According to HSE06@PBE, GaInN$_{2}$ (No. 156) (biaxially strained by +2% in the (10$\bar{1}$0) plane) has a theoretical band gap of 1.0 eV. As measured, In0.5Ga0.5N (alloy, wurtzite, P63mc) has a band gap of 1.75 eV (film, 295 K, optical absorption).
According to r2SCAN, Li2ScTa (Pmm2) (-0.75% uniaxial strain along [100]) has an avg. Fermi velocity v$_{F}$ of 3.575 10⁵ m/s.
According to PET-MAD-S 1.6+D3(BJ) (machine-learned potential), Al2TeSe (P-6m2) (+3% shear strain between [11-20] and [0001]) has a strain energy of 0.606 meV/atom and a shearing stress (τ) of 0.235 GPa.
According to PBEsol, AlGa$_{2}$P$_{3}$ (No. 36) (biaxially strained by +2.4% in the (100) plane) has a harmonic mean of the directional hole effective masses of 0.289 mₑ, a strain energy of 12.57 meV/atom and a direction-averaged in-plane stress σ$_{ip}$ (positive for tension) of 4.159 GPa.
According to PBE, Cu$_{3}$Ni$_{3}$Sn$_{2}$ (No. 25) (under an applied pressure of 2 GPa) has a mean density of states in a window of roughly ±0.2 eV centred on E$_{F}$ of 0.530 states/eV per atom.
At the PET-OMAD-S (machine-learned potential) level, NbO$_{6}$Sr$_{2}$W (No. 83) shows an average volume per atom of 13 Å³ per atom.
At the PBE level, Sr2TiGeO6 (Fm-3m) (remark: doubtful) shows a conduction-band effective mass of 1.53 mₑ.
According to LDA, PbSe (Cmcm) (+2.4% uniaxial strain along [100], other dimensions held) has a strain energy of 4.497 meV/atom and a stress along the uniaxial loading direction (positive for tension) of 2.138 GPa.
At the r2SCAN+SOC level, Sr3AsBi (Pm-3m) (at 3 GPa) shows an average volume per atom of 37 Å³ per atom.
According to PBEsol, AlBN2 (P3m1) (+4.5% biaxial strain in the (0001) plane) has a length of lattice vector a of 2.979 Å, a lattice parameter c of 4.586 Å, a theoretical density of 3.100 g cm⁻³, an average nearest-neighbor distance of 1.665 Å, a minimum distance from B to its nearest neighbors of 1.511 Å and a maximum first-shell B–neighbour separation r$_{max}$ of 1.511 Å.
According to PET-MAD-S 1.6 (machine-learned potential), B$_{2}$InN$_{2}$Sb (No. 8) (under an applied pressure of 6 GPa) (remark: doubtful: it relaxed to a cell whose proportions differ from the given one's by over 8%) has an average volume per atom of 14 Å³ per atom.
At the PBEsol level, BiO$_{3}$Ti (No. 221) shows an average volume per atom of 12 Å³ per atom.
According to RPBE, 2H-CSi (No. 186) has a conduction-band effective mass of 0.37 mₑ. As measured, CSi (phase not stated) has an electron mass of 0.6 m_e (mean value).
At the PBE+D3(BJ) level, Mo$_{2}$Te$_{8}$TiV (No. 6) (biaxially strained by -1.2% in the (001) plane) shows a length of lattice vector a of 6.358 Å, a unit cell dimension b of 3.400 Å, a lattice parameter c of 13.10 Å, a theoretical density of 7.695 g cm⁻³, an average nearest-neighbor distance of 2.707 Å and a minimum distance from Te to its nearest neighbors of 2.646 Å.
According to HSE06@PBE, a sheet of SeSn (in the unit cell of GeSe) has an ionisation energy of 4.4 eV.
According to PBEsol, CsCl-type CoSi (No. 221) has a theoretical density of 6.921 g cm⁻³, an average nearest-neighbor distance of 2.385 Å, a length of lattice vector a of 2.754 Å and a minimum pair distance r$_{min}$ around Co sites of 2.385 Å. Measurements on CoSi (B20, P213) find a density of 6.5 g/cm³.
According to SevenNet-0 (machine-learned potential), LaLuMgO$_{4}$ (No. 107) has an average volume per atom of 13 Å³ per atom.
At the PBEsol level, Ca$_{2}$O$_{6}$TiZr (No. 124) shows a theoretical minimum direct energy gap of 2.833 eV.
At the PBE level, Mo$_{6}$SbSe$_{8}$ (No. 148) shows an average volume per atom of 21 Å³ per atom.
According to MACE-MPA-0 (machine-learned potential), HfO$_{8}$Si$_{2}$Sn (No. 119) (biaxially strained by +3% in the (110) plane) has a strain energy of 18.50 meV/atom and a direction-averaged in-plane stress σ$_{ip}$ (positive for tension) of 8.841 GPa.
At the PET-OMat-S (machine-learned potential) level, Mg2Si (Fm-3m) (on the lattice of Mg2Ge) (remark: without LO-TO splitting) shows a highest-frequency Γ mode without LO–TO splitting of 266 cm^-1. In experiments on unstrained Mg2Si (Fm-3m), the highest zone-centre phonon is 267 cm⁻¹ (at 300 K).
At the r2SCAN level, SnMoSe4 (P-6m2) shows a mean density of states in a window of roughly ±0.2 eV centred on E$_{F}$ of 0.263 states/eV per atom.
At the r2SCAN+D3(BJ) level, In$_{2}$SSe (No. 187) ((0001) in-plane biaxial strain of +2%, no out-of-plane cell relaxation) shows a conduction-band effective mass of 0.14 mₑ.
According to SevenNet-0 (machine-learned potential), Sr2HfSnO6 (Fm-3m) has a heat of formation of -2.8 eV/atom.